First-principles data

1. Cu2CsS2 (Imm2, No. 44): r2SCAN+rVV10 energy of formation -0.69 eV/atom
2. NbEuN2 (R-3m, No. 166): r2SCAN volume 12.8 Å³/atom
3. lithium tetrafluoroborate (LiBF4) (I41/amd, No. 141), compare: structure: LDA volume in LDA 8.86 Å³ per atom, formation energy in LDA -3.153 eV per atom; vs expt.: LiBF4 (P3121): volume 12.67 Å³/atom (200 K, diffraction), formation enthalpy -3.1756 eV/atom (298 K)
4. NaKTeO3 (R3c, No. 161), wavelength: 1064: crystal optics for second-harmonic generation (r2SCAN+rVV10's bands, shifted to HSE06's gap) birefringence at 1064 nm 0.039, shortest phase-matched harmonic 441 nm
5. SrHF (P4/nmm): r2SCAN net moment 0.00 μB/atom
6. Nb4TaHf (P-3m1, No. 164): r2SCAN net moment 0.00 μB/atom
7. Sn2InBr5 (I4/mcm, No. 140): r2SCAN, averaged at 300 K mean hole mass 0.98 mₑ
8. Cu7Sb (P4/mmm, No. 123): r2SCAN energy of formation 0.07 eV/atom
9. B1 zinc oxide: evGW0 from r2SCAN least direct gap by evGW0 4.49 eV; vs expt.: ZnO (P63mc): band gap 3.37 eV (powder, 10 K, photoluminescence)
10. YLa (Fd-3m, No. 227): r2SCAN energy of formation 0.04 eV/atom
11. vacancy-ordered double perovskite Rb2PtBr6 (Fm-3m): r2SCAN+rVV10 mean electron mass 0.49 m_e
12. SnSeS (P2/m, No. 10): HSE06 calculated least direct gap 1.71 eV
13. SnCd3P2S2 (Pmc21, No. 26): r2SCAN+rVV10 mean electron mass 0.13 m_e
14. bismuth tantalate (BiTaO4) (P2/c, No. 13): r2SCAN highest zone-centre line's slope with pressure 4.30 cm⁻¹ per GPa, highest zone-centre line's Grüneisen parameter 0.70, highest Raman-active line's slope with pressure 3.57 cm⁻¹ per GPa, bulk modulus under hydrostatic pressure 123 GPa, highest vibration at Γ, without the longitudinal shift 760 cm⁻¹
15. Nb2ZrO6F2 (Cm, No. 8): HSE06 calculated least direct gap 3.33 eV
16. InNbZr2 (P4/mmm, No. 123): PBEsol logarithmic mean energy of the phonons that couple 12.2 meV, London penetration depth without defects 60 nm, coherence length without defects 72 nm, spread of the superconducting gap over the Fermi surface 41 %, product of λ and the phonons' mean square energy 160 meV²
17. lutetium monotelluride (LuTe) (P-6m2, No. 187): r2SCAN energy of formation -1.30 eV/atom
18. AgSr2PBr2 (R-3m, No. 166): r2SCAN+rVV10 with independent particles and HSE06's gap, at long wavelengths long-wave birefringence by independent particles 0.318, long-wave refractive index by independent particles 2.39
19. ZnMoO4 (P2/c): r2SCAN with independent particles and HSE06's gap, at 589 nm birefringence at 589 nm, if that lies below the direct gap 0.229, refractive index at 589 nm, if that lies below the direct gap 2.48
20. W2TiB4 (Immm, No. 71), wavelength: 633, thickness: 10: PBEsol chroma C* 5, share of sunlight that a flat surface absorbs 37 %, transmittance of daylight through a film 10 nm thick 25 %, width of the hyperbolic range of photon energy 0.00 eV, contrast of the reflectance between polarisations at 633 nm 1 points
21. wolframite-type scandium tantalate (P2/c, No. 13): r2SCAN+rVV10 mean electron mass 2.33 m_e
22. VLiRb2O4 (Cmc21, No. 36): r2SCAN+rVV10 density 3.69 g/cm³, energy above competing phases -19 meV/atom, cohesive energy 4.92 eV/atom
23. Li7F (R-3m, No. 166): r2SCAN+rVV10 net moment 0.00 μB/atom
24. PtCaSr3 (Pm-3m, No. 221): r2SCAN net moment 0.00 μB/atom
25. ScMg3O3N (P4/mmm, No. 123): r2SCAN electronic permittivity by r2SCAN 4.64
26. CaAu2Ge2 (I4/mmm): r2SCAN calculated band gap 0.00 eV
27. Bi2PbPo2S2 (R-3m, No. 166): HSE06 calculated band gap 0.48 eV
28. LiZnP (F-43m): r2SCAN mean electron mass 0.33 m_e
29. Mg2TiO4 (P4122): r2SCAN+rVV10 calculated band gap 3.97 eV
30. SnZrCs2Te4 (C2/c, No. 15): r2SCAN+rVV10 lowest optical vibration 19 cm⁻¹, highest vibration at Γ, with the longitudinal shift 205 cm⁻¹
31. cesium tin fluoride (CsSnF3) (R3m, No. 160): at 0 K, r2SCAN largest clamped Pockels coefficient r 5.27 pm/V, largest clamped n³r 23.2 pm/V, clamped n³r over the permittivity along the field in the best direction 1.94 pm/V
32. Ca2Tl5N (P-3m1): r2SCAN+rVV10 difference between the highest and the lowest plasma frequency 4.80 eV